In2S5 (space group C2/m) / rev-vdW-DF2 / effective mass of electrons: 0.29 m0
MgMoO6Te (space group P21212), nanosheet, 1 ML / r²SCAN+rVV10 / effective mass of electrons: 1.08 m0
CaCdO6TeZn (space group R3) / PBEsol / effective mass of electrons: 0.30 m0
GeMg2O8Zn4 (space group I4/mmm) / LDA / effective mass of electrons: 0.26 m0
C8N4H24BrCl (space group P21) / HLE16 / effective mass of electrons: 1.37 m0
Ba2F6Mg (space group I4/mmm) / r²SCAN / effective mass of electrons: 0.66 m0
O3Sn2Sr (space group Cmcm) / HSE06 / effective mass of electrons: 0.20 m0
CrCu2S4 (space group I-42m) / HSE06 / effective mass of electrons: 1.56 m0
Zn4CdS4Se (space group I-4) / BEEF-vdW / effective mass of electrons: 0.15 m0
ordered W0.5Mo0.5SSe (space group Pmc21) / r²SCAN+rVV10 / effective mass of electrons: 0.63 m0
Br3ClH8La4 (space group Pm) / r²SCAN+D3(BJ) / effective mass of electrons: 2.48 m0
Ca2SCl2 (space group P-3m1) / GAM / effective mass of electrons: 0.76 m0
ordered Cs0.75Rb0.25AuO (space group Imm2) / r²SCAN / effective mass of electrons: 0.33 m0
FeOCl-type ClNZr, nanosheet, 1 ML / TM / effective mass of electrons: 0.34 m0
Ag2Br4Hg (space group I-4) / r²SCAN / effective mass of electrons: 0.30 m0
ordered Y2NBr0.5Cl2.5 (space group Cm) / r²SCAN / effective mass of electrons: 1.44 m0
BeZnTe2 (space group Pna21) / PBEsol (remark: doubtful) / effective mass of electrons: 0.29 m0
CdI2O2Pb2 (space group C2/m), nanosheet, 1 ML / r²SCAN+rVV10 / effective mass of electrons: 0.40 m0
HfPt2S6 (space group R-3) / LDA / effective mass of electrons: 1.01 m0
bismuthinite (Bi2S3) (space group Pnma) / r²SCAN+D3(BJ) / effective mass of electrons: 0.49 m0; vs experimental value: electron mass 0.76 m_e (polycrystal, 3.4e+19 carriers per cm³, 295 K)
BeCdSe2 (space group Pmn21) / r²SCAN+SOC / effective mass of electrons: 0.18 m0
BeHg3S4 (space group I-42m) / r²SCAN+D3(BJ) / effective mass of electrons: 0.11 m0
BrF3PdRb2 (space group Amm2) / PBEsol (remark: doubtful) / effective mass of electrons: 1.51 m0
IO6PbSc (space group P312) / r²SCAN / effective mass of electrons: 0.75 m0